Calculated properties

Calculations on AlLu3O [Pm-3m] with vdW-DF-C09 (remark: doubtful: it includes the strain energy of another functional's geometry) yield a formation energy from the elements of -1.44 eV/atom.
Calculations on CuAu-type copper indium disulfide with BEEF-vdW yield a C44 of 33.02 GPa, a VRH Poisson's ratio of 0.322, a longitudinal sound speed in the polycrystalline material of 4.529 km/s, a polycrystalline transverse sound velocity of 2.321 km/s and an elastic-constant Debye temperature T_D of 274.9 K. When CuInS2 (I-42d) is measured, the Debye temperature is 264 K (bulk).
Calculations on CoCuO2 delafossite with r²SCAN yield a ρ of 6.530 g cm⁻³, a mean nearest-neighbor separation of 1.860 Å, a unit-cell parameter a of 2.835 Å, a c lattice constant of 16.93 Å and an average distance between Cu and its 2 nearest neighbours of 1.845 Å. Measurements on CoCuO2 (R-3m) find a = 2.849, c = 17.154 Å (diffraction).
Calculations on Hf2OsIn3 [P63/mmc] with optB88-vdW yield a calculated E_gap of 0.00 eV.